1. rock-salt ZnO (space group Fm-3m), (001) surface, 6.4 Å film: PBE+D3(BJ) ionization energy 5.09 eV [lab value: ZnO (P63mc): ionisation energy 7.82 eV (photoemission threshold)]
2. InAlN₂ (indium aluminum nitride) (space group No. 26), (010) slab, 5.8 Å slab: DFT (PBE) ionization energy 5.11 eV
3. In₂Ga₃Sb₅ (indium gallium antimonide) (space group No. 44), (100) slab, 6.7 Å slab: HSE06 hybrid DFT ionization energy 5.02 eV
4. Cd₅S₃Te₂(100) surface (space group No. 119), 8.8 Å slab: DFT (PBE) ionization energy 5.32 eV
5. CdCl₂ (cadmium chloride), Sb replacing Cd in a sheet, 14.3% Sb-doped: DFT (PBEsol) ionization energy 4.43 eV
6. SrTe (strontium telluride), (001) film, ~13 Å thick, outermost Sr replaced by Sn: DFT (PBE) ionization energy 4.84 eV
7. SrH₂ (strontium hydride) (space group No. 225), (311) slab, 10.6 Å slab: r2SCAN meta-GGA ionization energy 4.11 eV
8. rhombohedral MoS₂, sheet, N = 3 layers: DFT-LDA (remark: doubtful) ionization energy 5.53 eV [lab value: MoS2 (2H monolayer, P63/mmc): ionisation energy 6.02 eV (monolayer, UPS)]